compound & symmetry & experiment & functional & result \\
\hline
Pd$_{3}$AlPb$_{2}$Br$_{2}$ & No. 44 & - & rev-vdW-DF2 & cell parameter a 3.955 angstrom; unit-cell edge length b 4.490 angstrom; lattice parameter c 21.98 angstrom; mass density 7.832 g/cm³; average nearest-neighbor distance ⟨d$_{NN}$⟩ 2.701 angstrom; smallest first-neighbour distance of bromine 2.704 angstrom \\
hcp silver & No. 194 & a = 2.93, c = 4.79 Å (diffraction); Ag (cubic close-packed, Fm-3m): density = 10.5 g/cm³ & DFT (r2SCAN) & cell parameter a 2.911 angstrom; mass density 10.31 g/cm³ \\